DFT results

Cd4MgSe2Te3 (space group Imm2) was studied in r2SCAN+rVV10, where its directional harmonic mean hole mass ⟨1/mh*⟩⁻¹ equals 0.308 m0.
rutile-type silica was studied in PBEsol, where its C44 equals 240.5 GPa, its Hill-averaged Poisson ratio equals 0.210, its polycrystalline longitudinal sound velocity equals 11.67 km s⁻¹, its polycrystalline shear wave velocity equals 7.068 km s⁻¹ and its Debye temperature derived from elastic moduli equals 1169 K. In experiments on it, the C44 is 252 GPa (stishovite (rutile structure), 298 K), the Poisson's ratio is 0.204 (ultrasonic sound velocities), the longitudinal speed of sound is 11.7 km/s (stishovite, 298 K, isotropic average from elastic moduli), the transverse speed of sound is 7.36 km/s (stishovite, 298 K, isotropic average from elastic moduli) and the Debye temperature is 1183 K (single crystal, from elastic constants, mean sound speed from measured single-crystal elastic constants).
rhombohedral CsMgZnBO3Br2 (space group R3) was studied in PBE0 (remark: without LO-TO splitting), where its ω_max(Γ) equals 1272 cm^-1.
orthorhombic InGaPAs (space group P2221) was studied in PET-OMAD-S (machine-learned potential), where its average volume per atom equals 24.0 Å^3/atom.
orthorhombic La2NiSb (space group Amm2) (at the lattice parameters of Sc2NiSb) was studied in PBEsol, where its computed energy gap equals 0.00 eV.
tetragonal Al2S2Te (space group I41md) was studied in r2SCAN, where its directional harmonic mean hole mass ⟨1/mh*⟩⁻¹ equals 1.764 m0 and its highest Gamma-point phonon wavenumber of the calculated cell equals 478.7 cm^-1.
Within AM05, tetragonal Cd2Zn3Te5 (space group I-4m2) (remark: without LO-TO splitting) is found to have an ω_max(Γ) of 196 cm^-1.
Within PBEsol, tetragonal Y2GaAl (space group P4/mmm) is found to have a K0 of 70 GPa.
Within HSE06, TaNbCo3Ni (space group R3m) is found to have a computed energy gap of 0.00 eV.
orthorhombic PdNO2F6 (space group Cmmm) (at 1.5 gigapascals) was studied in PBEsol+DMFT, where its largest local d moment surviving at long times in the paramagnet equals 0.729 Bohr magnetons and its largest instantaneous d-electron local moment equals 1.381 Bohr magnetons.
Within HSE06, tetragonal Cd3HgTl4Cl4 (space group I-42m) (+2.4% isotropic strain within the (001) plane) is found to have an average volume per atom of 32.5 Å^3/atom.
Within PBEsol, Hf3ZrCN2 (space group I4mm) (on the lattice of Hf3NbCN2) is found to have a density of states within about 0.2 eV of the Fermi energy of 0.478 states/eV per atom.
Within AK13, orthorhombic SnSi5 (space group Imm2) is found to have a directional harmonic mean hole mass ⟨1/mh*⟩⁻¹ of 0.242 m0.
monoclinic Ge2BiGaTe5 (space group Cm) (at the lattice parameters of Ge2BiSbTe5) was studied in r2SCAN, where its min. optical phonon freq. at Γ (imag. as negative) equals -100.0 cm^-1.
In2Ga2S3Se (space group R3m) (-1% biaxial strain in the (0001) plane) was studied in r2SCAN+D3(BJ), where its average volume per atom equals 24.4 Å^3/atom.
CaPbMo2O8 (space group I-4) was studied in r2SCAN+rVV10, where its directional harmonic mean hole mass ⟨1/mh*⟩⁻¹ equals 1.795 m0 and its formation energy referenced to the I41/a phases of PbMoO4 and CaMoO4 equals 10.99 meV per atom.
tetragonal Cd2SnSiBi4 (space group I-42m) was studied in LDA, where its average volume per atom equals 34.1 Å^3/atom.
Within PBEsol, monoclinic Mg2SnSiO6 (space group C2/m) (remark: doubtful) is found to have a directional harmonic mean hole mass ⟨1/mh*⟩⁻¹ of 2.206 m0.
Within PBEsol, tetragonal HfThCl8 (space group I-4m2) (+0.5% isotropic strain within the (110) plane) is found to have an energy relative to the unstrained structure of 0.201 meV per atom and a mean biaxial stress (tension positive) of 0.261 GPa.
orthorhombic Ta3NbN4 (space group Pmm2) was studied in PBEsol, where its average volume per atom equals 10.6 Å^3/atom.
Within r2SCAN, tetragonal RuIrCu (space group P4/nmm) is found to have an E_form of 0.04 eV per atom.
Within PBEsol, rhombohedral Au3TaSSe3 (space group R3m) is found to have an average volume per atom of 26.6 Å^3/atom.
Mg2ZnO3 (space group I4/mmm) (+2.4% uniaxial strain along [110]) was studied in PET-MAD-S 1.6 (machine-learned potential), where its average volume per atom equals 9.5 Å^3/atom.
SnSi3 (space group Pmn21) was studied in PBEsol (remark: doubtful: the gap is so narrow that the bands may be crossed or inverted), where its computed energy gap equals 0.11 eV.